DFT results

| Crystal | Space group | System | Functional | Theoretical band gap [eV] | expt. |
|---|---|---|---|---|---|
| ordered CuGaSe₁.₅S₀.₅ | C2 | - | GW (G0W0@HSE06) | 1.52 | CuGaSe1.5S0.5 (alloy, I-42d): band gap = 1.87 eV (experimental value quoted from Samanta) |
| TaAg₃S₂Te₂ | C2 | with the lattice vectors of Ag₃BiS₂Te₂ | HSE | 1.31 | - |
| CuZnZr | P6̄m2 | with the lattice vectors of ZrAuCu | LDA | 0.00 | - |
| ordered ZnS₀.₄Se₀.₂Te₀.₄ | Cm | - | GW (G0W0@r2SCAN) | 2.26 | - |
| calcite (CaCO₃) | - | P = 16 GPa | r2SCAN+rVV10 | 5.85 | - |
| InWTi₂ | P4/mmm | - | r²SCAN | 0.00 | - |
| Ba2BiTaO6 | C2/m | - | HSE | 3.53 | Ba2BiTaO6 (R-3): band gap = 3.2 eV (film, 40 nm, optical absorption) |
| MgZnCd2S2Se2 | Pm | - | LDA | 0.91 | - |
| cubic HgTe | F4̄3m | +2% strain along the [111] axis, no transverse cell relaxation | HSEsol | 0.00 | unstrained HgTe (F-43m): band gap = 0 eV (a semimetal, at an unstated temperature) |
| Au₂RhSc | P4/mmm | +1.5% [110] uniaxial strain | HSE | 0.00 | - |
| BiSbOS₂ | Ima2 | - | HSE | 1.56 | - |
| NiS₂ | P3̄m1 | with the lattice vectors of NiSe₂ | HSE | 0.00 | unstrained NiS2 (Pa-3): band gap = 0.27 eV |